Calculated properties

Crystal; Space group; Case; measured; Method; Remark; Result
TiPdAl; P6₃/mmc, hexagonal; -; -; optB88-vdW; -; V/N 15.3 Å3/atom
Ta₂Al₅Co; Cmmm, orthorhombic; -; -; optB86b-vdW; "not the ground state; doubtful: it includes the strain energy of another functional's geometry"; ΔH_mix relative to TaAl₃ (I4/mmm) and TaCo₃ (I4/mmm) 123.0 meV atom⁻¹
SbNbO₄; Cmc2₁, orthorhombic; under biaxial strain of +0.8% in the (001) plane; -; SG4; -; "strain energy per atom 1.023 meV atom⁻¹; half-trace of the in-plane stress tensor (compression negative) 1.715 GPa"
ScNi5; F-43m; +1.6% biaxial strain in the (111) plane; -; DFT-r2SCAN; -; lowest optical phonon frequency at Γ (imaginary shown as negative) 99.55 cm⁻¹
TaTiNb₄Si₄; P4/m, tetragonal; under biaxial strain of +0.5% in the (001) plane; -; rVV10; -; calculated band-gap energy 0.00 eV
VPd₂Au; P4/mmm, tetragonal; -; -; MS1; -; formation energy from the elements -0.26 eV/atom
Na₆OS₂; P3̄m1, trigonal; -; -; SevenNet-l3i5+D3(BJ) (machine-learned potential); -; "single-crystal elastic constant C44 26.97 GPa; polycrystalline Poisson's ratio ν (Hill average) 0.234; speed of sound (longitudinal, polycrystalline) 5.474 km/s; transverse sound velocity vt of the polycrystalline aggregate 3.226 km/s; θD from elastic constants 407.0 K"
CdI2-type SiS2; P-3m1; at 3 GPa; SiS2 (I-42d) at ambient pressure: volume = 21.34 Å³/atom (diffraction); rev-vdW-DF2; -; V/N 17.0 Å3/atom
Mo₅NbRh₂; P4̄m2, tetragonal; at the lattice parameters of Ta₅NbRh₂; -; HSE12+SOC; -; density of states within about 0.2 eV of the Fermi energy 0.832 states/eV per atom
BaIn₂O₄; Fd3̄m, cubic; P = 4.5 GPa; BaIn2O4 (monoclinic, P21/c) at ambient pressure: band gap = 2.8 eV (powder, diffuse reflectance); DFT-r2SCAN; -; calculated band-gap energy 2.30 eV
ordered Cu₂Sn₀.₅Ge₀.₅S₃; Cm, monoclinic; under biaxial strain of +1% in the (100) plane; -; DFT-r2SCAN; -; lowest optical phonon frequency at Γ (imaginary shown as negative) 61.04 cm⁻¹
Ca₂AlSbO₆; C2/m, monoclinic; -; -; DFT-PBEsol; -; electron effective mass 0.48 m₀
LaCd₂HgSi; I4mm, tetragonal; -; -; DFT-PBEsol; -; bulk modulus 77 GPa
MgHgSeTe; Cm; -; -; DFT-PBEsol; -; "crystal density 5.842 g/cm3; mean NN distance 2.675 Å; a 7.675 Å; length of lattice vector b 4.443 Å; cell parameter along the c axis 14.39 Å; lattice parameter β (conventional cell) 90.01 degrees"
GdY₃Ir₆Ga₂; R3m, rhombohedral; -; -; DFT-HSE06; -; magnetic moment 0.59 μB per atom
Y₃SiC; Pm3̄m, cubic; -; -; SevenNet-l3i5 (machine-learned potential); -; formation energy from the elements -0.52 eV/atom